| compound | space group | case | method | remark | result | experiment |
|---|---|---|---|---|---|---|
| LaHg2 | P6/mmm, no. 191 | -3% biaxial strain in the (0001) plane, other dimensions held | PBEsol | - | DOS near E_F (about ±0.2 eV) 0.688 states/eV per atom; mean carrier speed at the Fermi energy 5.575 10⁵ m/s; strain energy 30.23 meV/atom; average in-plane normal stress (+ tensile, − compressive) -7.090 GPa | - |
| Al3As2Sb | P3m1, no. 156 | +1% biaxial strain in the (10-10) plane | PBEsol+D3(BJ) | - | average electron effective mass 0.09 m0 | - |
| Ti7V | P-6m2, no. 187 | - | LDA | doubtful: it includes the strain energy of another functional's geometry | heat of formation 0.1 eV/atom | - |
| Mg4SnSiO8 | P2/m | - | PBE | - | crystallographic density D_x 4.271 g/cm^3; mean distance to the closest neighbouring atom 1.960 Å; lattice constant a 5.130 Å; unit-cell parameter b 2.974 Å; c-axis lattice parameter 9.485 Å; angle between the a and c axes of the conventional cell 92.32 degrees | - |
| Sc3TaO7 | Cmmm | - | MACE-MPA-0+D3(BJ) (machine-learned potential) | - | minimum optical phonon frequency ω_min at the Γ point (imaginary modes negative) -261.4 cm^-1 | - |
| TmVMn4Fe7 | Imm2, no. 44 | - | PBE | - | atomic volume 12 Å3/atom | - |
| β-MoGe2 | I4/mmm, no. 139 | - | PBEsol | - | lattice constant a 3.299 Å; c-axis lattice parameter 8.191 Å; crystallographic density D_x 8.988 g/cm^3; mean distance to the closest neighbouring atom 2.666 Å | a = 3.313, c = 8.195 Å (β, X-ray diffraction), density 8.91 g/cm³ (β, MoSi2 type, X-ray) |
| GeSiO4 | P2 | on the lattice of SnSiO4 | PBEsol | - | average electron effective mass 0.53 m0 | - |
| PtRhCo2 | P2/m | - | MACE-MPA-0 (machine-learned potential) | - | atomic volume 14 Å3/atom | - |
| SiC | P3m1 | - | HSE06@PBE | - | theoretical lowest direct bandgap 3.936 eV | SiC (3C, F-43m): smallest direct gap 6.0 eV (298 K) |
| Nb2S3Se | P3m1 | - | vdW-DF-C09 | - | DOS near E_F (about ±0.2 eV) 0.900 states/eV per atom | - |
| PbGe7 | Pmm2, no. 25 | - | PET-OMat-S (machine-learned potential) | - | minimum optical phonon frequency ω_min at the Γ point (imaginary modes negative) 39.39 cm^-1 | - |
| In2Ga2AlN5 | Imm2, no. 44 | +2% biaxial strain in the (001) plane | MACE-MPA-0 (machine-learned potential) | - | strain energy 5.569 meV/atom; average in-plane normal stress (+ tensile, − compressive) 3.326 GPa | - |
| Co4B3 | C2/c, no. 15 | at 2.5 GPa | PBEsol | - | total magnetic moment per atom 0.1 μB per atom | - |
| gamma′-Fe4C | - | spins ferromagnetic | LDA | - | total magnetic moment per atom 1.6 μB per atom | - |
| rhombohedral WS2 | - | at 1 GPa | LDA | - | atomic volume 17 Å3/atom | WS2 (R3m) at ambient pressure: volume 17.74 Å³/atom (diffraction) |
| anatase HfO2 | I4_1/amd, no. 141 | - | SevenNet-0 (machine-learned potential) | - | atomic volume 14 Å3/atom | HfO2 (P21/c): volume 11.53 Å³/atom (diffraction) |
| B7N2P3As2 | Imm2, no. 44 | - | PET-OMat-S (machine-learned potential) | - | Debye temperature derived from elastic moduli 835.3 K | - |
| face-centered cubic Ru | - | - | PBEsol | - | atomic volume 14 Å3/atom | Ru (P63/mmc): volume 13.57 Å³/atom (diffraction) |
| C40 WSi2 | - | - | revTPSS | - | atomic volume 13 Å3/atom | WSi2 (I4/mmm): volume 13.48 Å³/atom (diffraction) |
| InGa2N3 | P3m1, no. 156 | +2.25% shear strain between [11-20] and [0001] | PBEsol | - | strain energy 1.279 meV/atom; shear stress 1.443 GPa | - |
| TaNbN2 | Pm, no. 6 | +2% biaxial strain in the (001) plane | PET-OMAD-S (machine-learned potential) | - | atomic volume 11 Å3/atom | - |
| In3PAs2 | P3m1 | - | r2SCAN+rVV10 | - | heat of formation -0.3 eV/atom | - |
| SiGe | Pmma, no. 51 | - | LDA | - | theoretical band gap E_g 0.3 eV | Si0.5Ge0.5 (alloy, amorphous): optical gap 1.45 eV (film, hydrogenated a-Si,Ge:H, about 50 at.% Ge, glow discharge, Tauc plot) |
| TiMo | C2/m, no. 12 | - | LDA | - | DOS near E_F (about ±0.2 eV) 1.366 states/eV per atom | - |
| Mg2CdZnS4 | C2/m, no. 12 | - | PBEsol | - | atomic volume 18 Å3/atom | - |
| Sn4S5Se3 | - | sheet | HSE06 | - | theoretical band gap E_g 1.7 eV | - |
| SrBaDySbO6 | F-43m, no. 216 | - | PBE | - | heat of formation -2.6 eV/atom | - |
| HfTaMoSi6 | P2, no. 3 | +2.4% biaxial strain in the (100) plane | PBEsol | doubtful | strain energy 22.43 meV/atom | - |
| IrCo2 | P-3m1, no. 164 | +2.4% uniaxial strain along [0001], other dimensions held | r2SCAN | not the ground state | total magnetic moment per atom 1.5 μB per atom | - |
| Sc2S2Se | I-4m2, no. 119 | - | GW (G₀W₀@PBE) | - | theoretical band gap E_g 1.5 eV | - |
| GeSi3O8 | Immm | -4.5% uniaxial strain along [010] | PBEsol | - | maximum distance from Si to its first-shell neighbors 1.849 Å; average strain perpendicular to the loading direction 0.618 % | - |